Ti₉Ba₂Sb₉ [Cm]
functional: r²SCAN+rVV10
calculated VBM–CBM gap: 0.00 eV

cadmium tin arsenide [P3m1]
functional: r²SCAN+rVV10
calculated VBM–CBM gap: 0.00 eV
lab value: CdSnAs2 (I-42d): band gap 0.26 eV

OsTi₅Si₁₂O₃₆ [C2]
functional: r²SCANh
calculated VBM–CBM gap: 1.79 eV

magnesium silicon nitride [R3̄m]
functional: r²SCAN
calculated VBM–CBM gap: 5.11 eV
lab value: MgSiN2 (Pna21): band gap 5.6 eV (X-ray emission and absorption)

thallium(III) arsenate [I4₁/amd]
functional: r²SCAN+rVV10
calculated VBM–CBM gap: 1.05 eV

TlNaF₄ [P4/mmm]
functional: HSE
calculated VBM–CBM gap: 4.01 eV

Sn₁₆Zn₁₅PdAs₈P₂₄ [P1]
functional: r²SCANh
calculated VBM–CBM gap: 0.29 eV

nickel niobate [P4₂/mnm]
functional: HSE
calculated VBM–CBM gap: 3.63 eV
lab value: NiNb2O6 (columbite-type orthorhombic, Pbcn): band gap 2.2 eV